Calculated properties

| Crystal | Space group | System | Theory | Remark | ΔH_f [eV atom⁻¹] | lab value |
|---|---|---|---|---|---|---|
| SrPdRuGe₂ | I4̄m2, #119 | - | PET-MAD-S 1.6 (machine-learned potential) | - | -0.6 | - |
| Hf₃ZrCo₄Ni₄Zn₄ | P4̄3m, #215 | - | PBEsol | - | -0.4 | - |
| GaGe₂Sb | I4̄2d, #122 | - | HSE06 | doubtful: it includes the strain energy of another functional's geometry | 0.0 | - |
| Mg₂Sc₂Ag₃ | R3̄m, #166 | - | OFR2 | doubtful: it includes the strain energy of another functional's geometry | -0.2 | - |
| La₃ZnIn₂ | P3̄m1, #164 | - | r2SCAN+SOC | doubtful: it includes the strain energy of another functional's geometry | -0.5 | - |
| YNi2Ge | P63/mmc | - | r2SCAN | - | -0.6 | - |
| Hf₂PbC MAX phase | - | - | PBEsol | - | -0.7 | - |
| Cs₂NbI₆ | Fm3̄m, #225 | - | r2SCAN | - | -1.3 | - |
| BeZnSiGeAs4 | I-4 | - | GAM | - | 0.0 | - |
| InSbTe₂S | Cm, #8 | - | SCAN+rVV10 | - | -0.3 | - |
| SrCrO₄ | I4₁/a, #88 | - | r2SCAN | - | -2.5 | SrCrO4 (monoclinic, P21/c): formation enthalpy -1435 kJ/mol, or -2.479 eV/atom |
| Mg2ZnSnSe4 | I-42m | - | PET-OMAD-S (machine-learned potential) | - | -0.8 | - |
| As₂Se₃ | C2/m, #12 | - | PET-OMat-S+D3(BJ) (machine-learned potential) | - | -0.1 | As2Se3 (P21/c): formation enthalpy -85.9 kJ/mol, or -0.178 eV per atom (at 298 K, by fluorine combustion calorimetry) |
| TiTa₅Ge₃ | R3, #146 | - | PBEsol | - | 0.0 | - |
| CuClI | P-1 | - | r2SCAN | doubtful: it includes the strain energy of another functional's geometry | -0.5 | - |
| Ag2AlF5 | Immm | - | SOGGA | doubtful: it includes the strain energy of another functional's geometry | -2.2 | - |
| Ca₃Ag₂Al₇ | R3̄m, #166 | - | r2SCAN+rVV10 | doubtful: it includes the strain energy of another functional's geometry | -0.3 | - |
| ScBi₃S₆ | R3̄, #148 | - | LDA | - | -0.8 | - |
| Cs₃RbPd₂H₈ | P4̄, #81 | - | PBEsol | - | -0.3 | - |
| Mo₅Ag₂ | I4/mmm, #139 | - | r2SCAN | - | 0.3 | - |
| Ba3Sr3TiO8 | C2/m | - | r2SCAN | - | -3.0 | - |
| Pb2Sn2S2TeSe | C2/m | - | LDA | doubtful: it includes the strain energy of another functional's geometry | -0.4 | - |
| SrRu2O6 | P-31m | - | r2SCAN | - | -1.6 | - |
| RhCo₂ | P4/nmm, #129 | - | optPBE-vdW | doubtful: it includes the strain energy of another functional's geometry | 0.1 | - |
| Hf₃TaPt₄Si₄ | Pm, #6 | - | PET-OMAD-S (machine-learned potential) | - | -1.1 | - |
| Zr₂Pt₂TeS₂Se₅ | Pm, #6 | - | rev-vdW-DF2 | - | -0.8 | - |
| Mo₂S₃Te | Pmc2₁, #26 | free-standing 2D crystal, 1-layer-thick film | r2SCAN+rVV10 | - | -0.8 | - |
| CGeSi₃ | Imm2, #44 | - | r2SCAN | - | 0.2 | - |
| SrLa₃Pd₄As₄ | C2/m, #12 | - | SevenNet-0 (machine-learned potential) | - | -1.2 | - |
| Ru₂AlP | Cmcm, #63 | - | HSE06 | doubtful: it includes the strain energy of another functional's geometry | -0.8 | - |
| V2MoGe2 | P4/mbm | - | LAK | doubtful: it includes the strain energy of another functional's geometry | -0.1 | - |
| PtTa2Te6 | C2/m | - | SevenNet-0 (machine-learned potential) | doubtful: it includes the strain energy of another functional's geometry | -0.4 | - |